DFT results

## LaHg2 in P6/mmm, -1% biaxial strain in the (0001) plane
PBEsol results
remark: without LO-TO splitting
highest zone-center phonon frequency: 124 cm⁻¹

## Mg₅Se₄Te in I-4m2
PET-OMat-S (machine-learned potential) results
bulk modulus: 42 GPa

## Si₂CGe in P-6m2, at 1 gigapascals
rVV10 results
volume: 21 Å³ per atom

## In₂TeS in Fmmm, under biaxial strain of +0.5% in the (001) plane
r2SCAN results
volume: 30 Å³ per atom

## TiLiCs₂F₆ in Fm-3m, at 3 gigapascals
LDA results
net magnetic moment: 0.1 μB per atom

## WTi3Si2V2 in Pm
MACE-MPA-0 (machine-learned potential) results
remark: doubtful
volume: 15 Å³ per atom

## Pt₅Co₄Fe₃ in Pmmm
LDA results
density of states within about 0.4 eV of the Fermi level: 0.999 states/eV per atom
spin polarisation near the Fermi level: -46.50 %
largest spin moment on one atom: 2.978 μB

## AgAs2 in Pnnm
LDA results
remark: doubtful: it relaxed to a cell whose proportions differ from the given one's by over 8%
formation energy: 0.2 eV per atom

## Sn₃SSe₂ in Immm
r2SCAN results
formation energy: -0.4 eV per atom

## tetragonal PbTiO3 in P4mm
LDA results
hole mass (harmonic mean over directions): 0.428 m_e

## In₂SrP₂ in P6₃/mmc
RPBE results
volume: 28 Å³ per atom
measured: volume = 25.86 Å³/atom (90 K, diffraction)

## ZnPbTe₂ in P-4m2
PBE+D3(BJ) results
volume: 37 Å³ per atom

## Mn₂SrBaO₅ in Pmc2₁, moments aligned ferromagnetically
PBE results
net magnetic moment: 0.9 μB per atom

## InScN₂ in P-3m1, uniaxial strain ε = +1.2% along [0001]
PBEsol results
calculated smallest direct gap: 1.038 eV

## SnSi₇Ge₈ in P-4m2
GFN1-xTB (tight binding) results
volume: 24 Å³ per atom

## SnSeTe in P3m1
LDA (VWN) results
density of states within about 0.2 eV of the Fermi level: 0.526 states/eV per atom

## MgS in P3m1, +1% biaxial strain in the (0001) plane
HSE06@PBE results
calculated smallest direct gap: 4.220 eV

## cubic perovskite SRO
TPSS results
volume: 12 Å³ per atom
measured: SrRuO3 (Pnma): volume = 12.08 Å³/atom (diffraction)

## hexagonal pentavanadium trisilicide
RPBE results
remark: doubtful: the average over energy may be far from the value at the Fermi level itself, and can even change the other way
density of states within about 0.4 eV of the Fermi level: 0.911 states/eV per atom

## SiGe in P6₃/mmc
LDA results
density of states within about 0.2 eV of the Fermi level: 0.356 states/eV per atom
mean Fermi velocity: 11.21 10⁵ m/s
shear modulus (Hill average): 31.92 GPa
Young's modulus (Hill average): 85.03 GPa
energy relative to the Imm2 structure: 337.1 meV/atom
Poisson's ratio (Hill average): 0.332

## InAlAsBi in P3m1
optB88-vdW results
lowest optical phonon at the zone centre (negative if imaginary): 32.53 cm⁻¹

## GaK₃Se₃ in P2₁/c
PBE+D3(BJ) results
calculated band gap: 2.1 eV

## gallium arsenide, at 4 gigapascals
PBE results
remark: doubtful
static dielectric constant: 16
measured: GaAs (F-43m) at ambient pressure: static permittivity = 13 (at 3 GHz)

## PdNiMn₂Sb₂ in R3m
RPBE results
remark: doubtful: it includes the strain energy of another functional's geometry
formation energy: -0.2 eV per atom